Crystal  Symmetry  System  Method  Volume [Å³ per atom]  experiment
nickel  Fm-3m  -  PBE  10.9  volume = 10.94 Å³/atom (293 K, diffraction)
HfNb4C2N3  R3m  external pressure of 16 GPa  SevenNet-0 (machine-learned potential)  10.8  -